Simulation summary

DFT-r2SCAN gives the calcium tungsten oxide Ca₃WO₆ [Ia-3] a volume of 13.7 A^3/atom. Experimentally, Ca3WO6 (P21/c) has a volume of 12.91 Å³/atom (diffraction).

DFT-r2SCAN gives the zirconium tin nitride Zr₃Sn₂N₂ [R-3m] a volume of 16.8 A^3/atom.

DFT-r2SCAN gives W₂₆Cu intermetallic [Im-3m] (non-spin-polarized) a volume of 15.8 A^3/atom.

DFT-PBEsol gives AlMo₂Sc₂C₂Cl [P6₃/mmc] a volume of 13.8 A^3/atom.